DFT results

crystal; symmetry; system; theory; result; measured
NiZn4; Im-3m; -; r2SCAN; theoretical band gap Eg 0.0 eV; -
Y3Hf2N5; P63/mmc; -; r2SCAN; magnetic moment per atom 0.0 Bohr magnetons per atom; -
RhAl (rhodium aluminide); P213; (100) surface; r2SCAN; work function 4.7 eV; -
Rh; Cm; -; r2SCAN; magnetic moment per atom 0.0 Bohr magnetons per atom; -
Ba24LaO25; C2; -; r2SCAN; volume 22 Å^3/atom; -
MgSi2O5(100) surface; Ima2; -; r2SCAN; E_surf 1.1 J/m^2; -
Mg2SbBr4; R-3m; -; HSE06; theoretical band gap Eg 0.9 eV; -
V2MnSi6(201) surface; C222; -; r2SCAN; work function 4.4 eV; -
BaSr2Mg2Cu2As2P2(11-23) surface; P-3; -; r2SCAN; ionization potential 3.3 eV; -
Sr3MgZrO6; R-3c; H_i; r2SCAN; "binding energy of a single interstitial H atom -2.28 eV; lattice volume expansion due to a single hydrogen interstitial 5.0 Å³; change in total magnetization of the cell upon insertion of one H atom 1 μ_B"; -
Ba19Se21; P-1; -; r²SCAN+rVV10; magnetic moment per atom 0.0 Bohr magnetons per atom; -
CaTiGe; P4/nmm; -; r2SCAN; volume 22 Å^3/atom; -
normal spinel magnesium orthostannate; -; -; r2SCAN; magnetic moment per atom 0.0 Bohr magnetons per atom; -
ordered In0.5Al0.5S; I4/mcm; -; HSE06; theoretical band gap Eg 0.3 eV; -
Rb4GeO3(O2); P-1; -; HSE06; E_form -1.4 eV per atom; -
LiIrGaAl; F-43m; -; r2SCAN; magnetic moment per atom 0.0 Bohr magnetons per atom; -
Y2Co17; R-3m; -; r2SCAN; E_form -0.1 eV per atom; -
Ac3AuSiSe7; P63; -; r²SCAN+rVV10; "minimum interband spacing to the next-higher band over near-edge electron states 0.46 eV; minimum directional electron effective mass 0.60 m_e; heaviest principal electron mass 0.90 m_e; energy separation between the CBM and the opposite-spin conduction band edge 0.00 eV; energy of the next band above the CBM at the same k-point, relative to the CBM 0.71 eV; minimum VB1–VB2 splitting over states near the VBM 0.00 eV"; -
In5Ga2Al5TeS17; P1; Be_Al; r²SCAN, against HSE06's band edges; donor depth below Ec 1.99 eV; -
SiTe2 (silicon ditelluride); I-43m; -; r2SCAN; volume 87 Å^3/atom; -
K2SbH; P31; -; r²SCAN+rVV10; "crystallographic density Dx 2.31 g cm⁻³; E_hull (compound itself excluded from the hull) 37 meV/atom; cohesive energy (E_coh) 2.17 eV per atom"; -
LiHfPtGa; F-43m; -; r²SCAN+rVV10; E_form -0.9 eV per atom; -
Li4SrSi2S2; P-3m1; -; r2SCAN; "modulus of rigidity 38 GPa; elastic modulus (E) 90 GPa"; -
Sn6SiO8; P63mc; -; HSE06; volume 18 Å^3/atom; volume 18.77 Å³/atom (diffraction)
Cs3CoFeWN4; P-1; -; r2SCAN; volume 24 Å^3/atom; -
CdTe2(100) surface; Pa-3; -; r²SCAN+rVV10; ionization potential 4.8 eV; -
CsLa2Ir2Si7; Cmcm; -; r²SCAN, harmonic; "lowest zone-center optical phonon frequency from r2SCAN (imaginary modes shown as negative) 23 cm-1; r2SCAN frequency of the highest-lying Γ phonon before the LO-TO correction 371 cm-1; r2SCAN minimum phonon frequency ω_min over cell-doubling modes (< 0 if imaginary) 7 cm-1; r2SCAN imaginary soft-mode frequency (most negative value, 0 if none) 0 cm-1; highest lattice vibrational frequency from the r2SCAN meta-GGA 412 cm-1; r2SCAN phonon frequency averaged over all modes 198 cm-1"; -
Na2Zn11S12; P-4m2; -; r²SCAN+rVV10; "Wulff-averaged surface energy 0.57 J/m^2; area fraction of the dominant facet family in the Wulff shape 55 %; flatness of the crystal's equilibrium form 1.8; elongation of the crystal's equilibrium form 1; E_form (5 nm NP) -0.899 eV per atom"; -
LiV3Cu3; Cmmm; -; r2SCAN; magnetic moment per atom 0.0 Bohr magnetons per atom; -
CuNbN2; R-3m; (01-12) surface; r2SCAN; ionization potential 5.0 eV; -
Ag2Hg2TiF18; P-3; -; r²SCAN+rVV10; magnetic moment per atom 0.0 Bohr magnetons per atom; -
Sr2Ir3Ga; R-3m; -; r2SCAN; "modulus of rigidity 49 GPa; elastic modulus (E) 131 GPa"; -